First-principles data

Within GW (G0W0 from r2SCAN), rhombohedral Mn$_{3}$WO$_{6}$ in R$\bar{3}$ ([11$\bar{2}$0] axis strained by -1.5%, remaining dimensions unchanged) (remark: not the ground state) is found to have a calculated band gap of 2.00 eV.

hexagonal Au$_{2}$Pb$_{3}$ in P6$_{3}$/mmc (+1% biaxial strain parallel to (0001), zero out-of-plane strain) was studied in LAK, where its density of states within about 0.2 eV of the Fermi energy equals 0.484 states/eV per atom.

Within r2SCAN, trigonal Ti$_{3}$Ta$_{2}$AlC$_{2}$ in P3m1 (with the lattice vectors of Zr$_{3}$Ta$_{2}$AlC$_{2}$) is found to have a calculated band gap of 0.00 eV.

cubic Fe$_{3}$Si in Fm$\bar{3}$m (ferromagnetic) was studied in PBEsol+SOC, where its density of states within about 0.4 eV of the Fermi energy equals 0.914 states/eV per atom, its maximum site-projected spin moment equals 2.468 Bohr magnetons and its magnitude of the largest atomic orbital magnetic moment equals 0.045 Bohr magnetons. As measured, Fe3Si (Fm-3m) has an ordered moment of 2.4 μB (for Fe).